{"compound": "FeV₄W₃", "space_group": "Im3̄m", "method": "HSE06", "atomic volume [Å³ per atom]": 13.7}
{"compound": "Heusler MnNi₂Sb", "space_group": "Fm3̄m", "experiment": "volume = 13.50 Å³/atom (diffraction)", "method": "HSE06", "atomic volume [Å³ per atom]": 13.9}
{"compound": "CdH₅Rb₃", "space_group": "I4/mcm", "method": "r²SCAN+D4", "atomic volume [Å³ per atom]": 20.9}
{"compound": "CGe₃Si₂SnTa", "space_group": "Cm", "method": "HSE06", "atomic volume [Å³ per atom]": 20.8}
{"compound": "Al₂Nb₃TiW₂", "space_group": "I4mm", "method": "r2SCAN", "atomic volume [Å³ per atom]": 16.7}
{"compound": "HfPd₂Zr₃", "space_group": "P4mm", "method": "vdW-DF3-opt1", "atomic volume [Å³ per atom]": 19.4}
{"compound": "Cu₂Se₅Sr₂Ti", "space_group": "C2/m", "method": "MACE-MPA-0 (machine-learned potential)", "atomic volume [Å³ per atom]": 23.4}
{"compound": "bismuth(III) oxide (Bi₂O₃)", "space_group": "R3̄c", "experiment": "Bi2O3 (P-421c): volume = 16.91 Å³/atom (diffraction)", "method": "r2SCAN", "remark": "doubtful", "atomic volume [Å³ per atom]": 16.2}
{"compound": "BiClS₂Zn", "space_group": "C2/m", "method": "SevenNet-l3i5 (machine-learned potential)", "atomic volume [Å³ per atom]": 22.2}
{"compound": "zinc difluoride (ZnF₂)", "space_group": "R3̄m", "experiment": "ZnF2 (P42/mnm): volume = 11.56 Å³/atom (293 K, diffraction)", "method": "optB88-vdW", "atomic volume [Å³ per atom]": 11.8}
{"compound": "Ge₂Rh", "space_group": "Fm3̄m", "method": "HSE06", "atomic volume [Å³ per atom]": 16.8}
{"compound": "AgCs₃K₂Sb₂", "space_group": "R3̄m", "system": "under biaxial strain of -1.5% in the (0001) plane", "method": "PET-OMAD-S (machine-learned potential)", "atomic volume [Å³ per atom]": 38.9}
{"compound": "molybdenum trisulphide (MoS₃)", "space_group": "Imma", "system": "under biaxial strain of -2% in the (001) plane", "method": "CHGNet 0.3.0 (machine-learned potential)", "atomic volume [Å³ per atom]": 19.1}
{"compound": "Br₄Cl₂CsLiSn", "space_group": "C2", "system": "under biaxial strain of -2% in the (001) plane", "method": "PBEsol", "atomic volume [Å³ per atom]": 34.1}
{"compound": "Cl₂NNa₅", "space_group": "R3̄m", "method": "r2SCAN", "atomic volume [Å³ per atom]": 20.8}
{"compound": "CaZn3S4", "space_group": "Amm2", "method": "SevenNet-0 (machine-learned potential)", "atomic volume [Å³ per atom]": 22.8}
{"compound": "AsIn₃S₃", "space_group": "Cm", "system": "ε_[001] = +1.5%, uniaxial", "method": "r²SCAN+D4", "atomic volume [Å³ per atom]": 27.8}
{"compound": "Ta2WSiC4", "space_group": "P3m1", "method": "HSEsol", "atomic volume [Å³ per atom]": 12.6}
{"compound": "Al₅N₆Sc", "space_group": "P31m", "method": "r2SCAN", "atomic volume [Å³ per atom]": 11.0}
{"compound": "AgIn₂Sn₂", "space_group": "Fmm2", "method": "r2SCAN", "atomic volume [Å³ per atom]": 24.6}
{"compound": "GeSi", "space_group": "Imm2", "method": "GFN1-xTB (tight binding)", "atomic volume [Å³ per atom]": 23.2}
{"compound": "GeNbTi", "space_group": "P6̄2m", "method": "PBEsol", "atomic volume [Å³ per atom]": 16.1}
{"compound": "NaEuS2", "space_group": "R-3m", "method": "r2SCAN", "atomic volume [Å³ per atom]": 23.8}
{"compound": "CoInMn₂", "space_group": "F4̄3m", "system": "under biaxial strain of -0.5% in the (111) plane", "method": "CHGNet 0.3.0 (machine-learned potential)", "remark": "not the ground state", "atomic volume [Å³ per atom]": 14.2}
{"compound": "AgSe", "space_group": "C2/m", "method": "optB88-vdW", "remark": "doubtful: it relaxed to a cell whose proportions differ from the given one's by over 8%", "atomic volume [Å³ per atom]": 21.4}
{"compound": "tantala (Ta₂O₅)", "space_group": "Pmmn", "system": "under 10 GPa pressure", "experiment": "Ta2O5 (Pmmm) at ambient pressure: volume = 12.73 Å³/atom (diffraction)", "method": "r2SCAN", "atomic volume [Å³ per atom]": 13.3}
{"compound": "A15 V3Ge", "space_group": "Pm-3n", "experiment": "volume = 13.48 Å³/atom (diffraction)", "method": "AM05", "atomic volume [Å³ per atom]": 13.1}
{"compound": "CSiTi₂", "space_group": "P4/mmm", "method": "LDA", "atomic volume [Å³ per atom]": 12.5}
{"compound": "MoSe₃TeZr", "space_group": "P3m1", "method": "LDA", "atomic volume [Å³ per atom]": 22.0}
{"compound": "NiSnF6", "space_group": "R-3", "experiment": "volume = 13.18 Å³/atom (diffraction)", "method": "SevenNet-l3i5 (machine-learned potential)", "atomic volume [Å³ per atom]": 14.1}
{"compound": "Cl₆KMnSc", "space_group": "P312", "method": "r²SCAN+rVV10", "atomic volume [Å³ per atom]": 27.2}
{"compound": "S₂Se₂SnZr", "space_group": "Pm", "system": "under 6 GPa pressure", "method": "HSE06+D3(BJ)", "atomic volume [Å³ per atom]": 20.8}